{"compound": "zinc(II) oxide", "space_group": "P4/mmm", "system": "(001) in-plane biaxial strain of -3%", "method": "rev-vdW-DF2", "remark": "doubtful", "volume per atom [Å^3/atom]": 13, "experimental value": "unstrained ZnO (P63mc): volume = 11.90 Å³/atom (298 K, diffraction)"}
{"compound": "KMoS2", "space_group": "P-1", "method": "SevenNet-l3i5 (machine-learned potential)", "remark": "doubtful", "volume per atom [Å^3/atom]": 20}
{"compound": "Ba2TiPbO6", "space_group": "P4/mmm", "method": "MACE-MPA-0+D3(BJ) (machine-learned potential)", "volume per atom [Å^3/atom]": 14}
{"compound": "RuO2", "space_group": "P42/mnm", "system": "at 3 GPa", "method": "PBEsol", "volume per atom [Å^3/atom]": 10, "experimental value": "RuO2 (P42/mnm) at ambient pressure: volume = 10.46 Å³/atom (diffraction)"}
{"compound": "GeSiO4", "space_group": "I-4", "system": "+1% uniaxial strain along [001]", "method": "PBEsol", "volume per atom [Å^3/atom]": 15}
{"compound": "aluminum antimonide", "space_group": "R-3m", "method": "r2SCAN", "volume per atom [Å^3/atom]": 23, "experimental value": "AlSb (F-43m): volume = 28.86 Å³/atom (diffraction)"}
{"compound": "defect chalcopyrite CdAl2S4", "space_group": "I-4", "system": "at 6 GPa", "method": "MACE-MPA-0 (machine-learned potential)", "volume per atom [Å^3/atom]": 21, "experimental value": "CdAl2S4 (I-4) at ambient pressure: volume = 22.82 Å³/atom (diffraction)"}
{"compound": "TaMo3S5Se3", "space_group": "Pm", "method": "optB88-vdW", "volume per atom [Å^3/atom]": 20}
{"compound": "TiSi3C4", "space_group": "P3m1", "method": "MACE-MPA-0 (machine-learned potential)", "volume per atom [Å^3/atom]": 11}
{"compound": "ordered WS1.5Se0.5", "space_group": "Cm", "system": "(100) in-plane biaxial strain of +1%", "method": "PET-OMAD-S+D3(BJ) (machine-learned potential)", "volume per atom [Å^3/atom]": 17}
{"compound": "TiPtSi", "space_group": "Pnma", "system": "(010) in-plane biaxial strain of -1%", "method": "PET-MAD-S 1.6 (machine-learned potential)", "volume per atom [Å^3/atom]": 15}
{"compound": "BiSbSeTe2", "space_group": "Cm", "system": "(001) in-plane biaxial strain of +4.5%", "method": "PBE+D3(BJ)", "volume per atom [Å^3/atom]": 32}
{"compound": "AuScCl4", "space_group": "C2/m", "method": "PBE+D3(BJ)", "volume per atom [Å^3/atom]": 26}
{"compound": "Hf4ZrTa5Si6", "space_group": "P3", "method": "PET-OMat-S (machine-learned potential)", "volume per atom [Å^3/atom]": 17}
{"compound": "PdNi3GeSi3", "space_group": "Pm", "system": "-1% biaxial strain in the (100) plane", "method": "r2SCAN", "volume per atom [Å^3/atom]": 13}
{"compound": "CsKHfF6", "space_group": "P3m1", "system": "(0001) in-plane biaxial strain of +2.4%", "method": "PET-OMat-S (machine-learned potential)", "volume per atom [Å^3/atom]": 20}
{"compound": "niobium phosphide", "space_group": "I41md", "method": "PBEsol", "volume per atom [Å^3/atom]": 16}
{"compound": "ordered GaP0.5As0.5", "space_group": "Pmn21", "system": "uniaxial [010] strain of +0.8%", "method": "PET-MAD-S 1.6 (machine-learned potential)", "volume per atom [Å^3/atom]": 22}
{"compound": "MoRe2O9", "space_group": "P4/mmm", "system": "(100) in-plane biaxial strain of -1%", "method": "MACE-MPA-0 (machine-learned potential)", "volume per atom [Å^3/atom]": 14}
{"compound": "ordered Ga0.25Al0.75N", "space_group": "P-43m", "method": "CHGNet 0.3.0 (machine-learned potential)", "volume per atom [Å^3/atom]": 11}
{"compound": "Pb5SSe4", "space_group": "Immm", "system": "+3.6% uniaxial strain along [001]", "method": "PBE", "volume per atom [Å^3/atom]": 30}
{"compound": "W2SeO9", "space_group": "P4/mmm", "method": "PET-MAD-S 1.6 (machine-learned potential)", "volume per atom [Å^3/atom]": 13}
{"compound": "magnesium sulphide", "space_group": "P63mc", "method": "PBEsol", "volume per atom [Å^3/atom]": 23, "experimental value": "MgS (Fm-3m): volume = 17.61 Å³/atom (diffraction)"}
{"compound": "Pd3Cu", "space_group": "Cmmm", "system": "(001) in-plane biaxial strain of +1.6%", "method": "MEAM (force field)", "volume per atom [Å^3/atom]": 14}